Experiment gives MgZn2O3 (alloy, P63mc) a band gap of 3.99 eV (film, optical transmission). According to r2SCAN50, MgZn2O3 (P-3m1) has a calculated minimum direct band gap of 7.278 eV.
According to r2SCAN+D3(BJ)-ATM, K2LiInCl6 (P-3m1) has a calculated band-gap energy of 4.06 eV.